{"formula": "InGaSe2", "sg": "P3m1", "case": "sheet, 1 layer", "xc": "PBE+D3(BJ)", "remark": "doubtful", "E_vac − E_VBM [eV]": 5.84}
{"formula": "Ta2O5", "sg": "#59", "case": "(010) facet, t_film = 13.0 Å", "xc": "AM05", "E_vac − E_VBM [eV]": 5.41}
{"formula": "GaAlO3", "sg": "#148", "case": "(10-11) facet, t_film = 12.2 Å", "xc": "LDA", "E_vac − E_VBM [eV]": 7.32}
{"formula": "GaN", "case": "2D slab", "xc": "HSE", "E_vac − E_VBM [eV]": 6.00}
{"formula": "WMoSe4", "sg": "Pmma", "case": "sheet, 1 layer", "xc": "PBE+D3(BJ)", "E_vac − E_VBM [eV]": 5.18}
{"formula": "HfO2", "sg": "Pbca", "case": "(001) surface, 15.1 Å film", "xc": "GGA-PBEsol", "E_vac − E_VBM [eV]": 7.21}
{"formula": "MgSiO3", "sg": "C2/m", "case": "(100) surface, 18.8 Å film", "xc": "GGA-PBE", "E_vac − E_VBM [eV]": 7.69}
{"formula": "chalcopyrite-type ZnSnP2", "case": "(110) facet, t_film = 6.0 Å", "measured": "ZnSnP2 (I-42d): ionisation energy = 5.2 eV", "xc": "GGA-PBEsol", "E_vac − E_VBM [eV]": 5.18}
{"formula": "In2SbBi", "sg": "R3m", "case": "(11-20) surface, 7.2 Å film", "xc": "PW91", "E_vac − E_VBM [eV]": 4.27}
{"formula": "NaCl-type TlBr", "case": "(110) facet, t_film = 13.9 Å", "xc": "PW91", "E_vac − E_VBM [eV]": 5.30}
{"formula": "SnSi2", "sg": "#74", "case": "(110) facet, slab thickness 9.7 Å, H-passivated", "xc": "GGA-PBE", "E_vac − E_VBM [eV]": 4.80}
{"formula": "MgZrN2", "sg": "#166", "case": "(11-20) facet, t_film = 6.4 Å", "xc": "GGA-PBEsol", "E_vac − E_VBM [eV]": 3.75}
{"formula": "NaSrAs", "sg": "#189", "case": "(10-10) facet, t_film = 20.2 Å", "xc": "WC", "E_vac − E_VBM [eV]": 2.15}
{"formula": "alpha-PtO2", "sg": "P-3m1", "case": "sheet, 2 layers", "xc": "GGA-PBEsol", "E_vac − E_VBM [eV]": 7.16}
{"formula": "ordered AlP0.5As0.5", "sg": "#160", "case": "(11-20) facet, t_film = 3.9 Å", "xc": "r2SCAN+D4", "E_vac − E_VBM [eV]": 6.09}
{"formula": "ordered In0.5Al0.25Ga0.25Se0.5Te0.5", "case": "2D slab", "xc": "GGA-PBE", "E_vac − E_VBM [eV]": 5.01}
{"formula": "WZ InP", "case": "(10-10) facet, t_film = 3.6 Å", "measured": "InP (F-43m): ionisation energy = 5.7 eV (photoemission threshold)", "xc": "GGA-PBE", "E_vac − E_VBM [eV]": 5.30}
{"formula": "KO3Br", "sg": "#160", "case": "(11-20) facet, t_film = 8.9 Å", "xc": "r²SCAN", "E_vac − E_VBM [eV]": 6.83}
{"formula": "Sb4S3Te3", "sg": "Cm", "case": "sheet, 1 layer", "xc": "rev-vdW-DF2", "remark": "doubtful", "E_vac − E_VBM [eV]": 5.97}
{"formula": "zincblende Si0.5Ge0.5", "sg": "#216", "case": "(110) facet, slab thickness 5.9 Å, H-passivated", "xc": "r²SCAN", "E_vac − E_VBM [eV]": 4.84}
{"formula": "ordered GaSe0.75S0.25", "sg": "#8", "case": "2D slab, thickness of 2 layers", "xc": "revTPSS", "remark": "doubtful", "E_vac − E_VBM [eV]": 5.56}
{"formula": "InGaAlN3", "sg": "#4", "case": "(001) facet, t_film = 4.9 Å", "xc": "GGA-PBEsol", "E_vac − E_VBM [eV]": 5.89}
{"formula": "Al5GaSe6", "case": "2D slab", "xc": "optB86b-vdW", "remark": "doubtful", "E_vac − E_VBM [eV]": 5.82}
{"formula": "zinc-blende ZnSe", "sg": "F-43m", "case": "(110) surface, 6.0 Å film", "measured": "ionisation energy = 6.82 eV ((110) face, photothreshold)", "xc": "rev-vdW-DF2", "E_vac − E_VBM [eV]": 5.80}
{"formula": "TaNbO5", "sg": "#11", "case": "(010) facet, t_film = 7.7 Å", "xc": "GGA-PBE", "E_vac − E_VBM [eV]": 6.44}
{"formula": "corundum-type In2O3", "case": "(0001) facet, t_film = 4.9 Å", "measured": "In2O3 (Ia-3): ionisation energy = 8.15 eV", "xc": "GGA-PBE", "E_vac − E_VBM [eV]": 5.59}
{"formula": "Sr2MgH6", "case": "(10-10) thin film, ~9 Å thick, indexed on the ordered crystal's axes, outermost H replaced by I", "xc": "GGA-PBEsol", "E_vac − E_VBM [eV]": 5.01}
{"formula": "NiIBr", "sg": "#160", "case": "2D slab, 1 monolayer", "xc": "LDA", "remark": "doubtful", "E_vac − E_VBM [eV]": 5.17}
{"formula": "NaHS", "sg": "P21/m", "case": "(010) surface, 9.0 Å film", "xc": "r2SCAN+D4", "E_vac − E_VBM [eV]": 5.67}
{"formula": "rock-salt BaSe", "sg": "Fm-3m", "case": "(110) surface, 6.9 Å film", "measured": "BaSe (cubic, Fm-3m): ionisation energy = 4.7 eV (298 K, photoelectric threshold)", "xc": "r²SCAN", "E_vac − E_VBM [eV]": 3.65}
{"formula": "LaNbO4", "sg": "I41/a", "case": "(001) surface, 11.5 Å film", "xc": "PBE0@PBE", "E_vac − E_VBM [eV]": 8.43}
{"formula": "SnZnTe2", "sg": "R3m", "case": "sheet, 2 layers", "xc": "LDA", "remark": "doubtful", "E_vac − E_VBM [eV]": 5.89}